DFT-HSE06 predicts that cubic BaTiO3 (Pm-3m) (+1.5% uniaxial strain along [110]) has a computed min. direct gap of 3.117 eV. Experiment gives unstrained BaTiO3 (Pm-3m) a band gap of 3.41 eV (thermal gap from high-temperature equilibrium conductivity (above 600 C), conductivity minimum vs PO2).
SCAN predicts that TiO2 (No. 137) (with the lattice vectors of HfO2) has a computed min. direct gap of 2.568 eV. Experiment gives unstrained TiO2 (anatase, I41/amd) a smallest direct gap of 3.98 eV (experiment quoted from earlier work).
GW (G₀W₀@PBE) predicts that YScInN3 (No. 156) has a computed min. direct gap of 2.885 eV.
DFT-PBEsol predicts that K2NiF4-type Ca2GeO4 has a computed min. direct gap of 3.774 eV.
HSE06@PBE predicts that Ba2InSbO6 (No. 148) has a computed min. direct gap of 2.558 eV.
PBE0@PBE gives KZnLaH6 (No. 156) a computed min. direct gap of 3.830 eV.
DFT-PBE predicts that ordered Sc0.8Al0.2N (No. 166) (remark: doubtful: the gap is so narrow that the bands may be crossed or inverted) has a computed min. direct gap of 1.251 eV.
PBE0@PBE predicts that Na2Hf3Cl8 (No. 160) has a computed min. direct gap of 1.742 eV.
DFT-PBE gives YAlO3 (No. 167) (with the lattice vectors of LaAlO3) a computed min. direct gap of 5.079 eV.
HSE06@PBE gives AlN (No. 205) a computed min. direct gap of 3.662 eV. Experimentally, AlN (F-43m) has a smallest direct gap of 5.93 eV (film, spectroscopic ellipsometry).
DFT-PBE gives Pb4Se3Te (C2/m) (+1.5% biaxial strain in the (100) plane, other dimensions held) a computed min. direct gap of 0.310 eV.
GLLB-SC gives ZrSiO4 (Cmmm) (at 6 GPa) a computed min. direct gap of 3.979 eV.
HSE06@PBE predicts that GaPO4 (I-4) has a computed min. direct gap of 7.038 eV. In the lab, GaPO4 (P3121) shows a band gap of 7.1 eV.
DFT-HSE06 predicts that ordered Si0.5Ge0.5 (No. 187) has a computed min. direct gap of 0.783 eV.
TPSS gives Li2TaNbO6 (R-3) a computed min. direct gap of 3.122 eV.
PBE+D4 gives AgAsO3 (No. 15) (strained +1.8% in shear between [100] and [010]) a computed min. direct gap of 0.978 eV.
DFT-PBEsol gives KLaHf2O6 (No. 123) a computed min. direct gap of 3.596 eV.
PBE0 gives ordered Sn0.25Si0.25Ge0.5 (No. 115) (+1% equibiaxial strain in (001)) a computed min. direct gap of 1.022 eV.
DFT-PBEsol gives Ga2BP3 (P3m1) a computed min. direct gap of 0.880 eV.
GW (G₀W₀@PBE) predicts that marcasite RuP2 has a computed min. direct gap of 1.474 eV.
DFT (LDA) gives RbAgGeF6 (No. 156) (+0.8% uniaxial deformation along [0001]) a computed min. direct gap of 2.727 eV.
DFT-PBE predicts that RbKCd2F6 (No. 225) has a computed min. direct gap of 3.057 eV.
DFT-HSE06 gives ordered In0.5Sc0.5N (No. 156) a computed min. direct gap of 2.511 eV.
DFT-PBE gives ordered Mg0.5Zn0.5O (No. 156) (-1% equibiaxial strain in (10-10)) a computed min. direct gap of 1.714 eV. In the lab, Mg0.5Zn0.5O (alloy, P63mc) shows a band gap of 4.5 eV (film).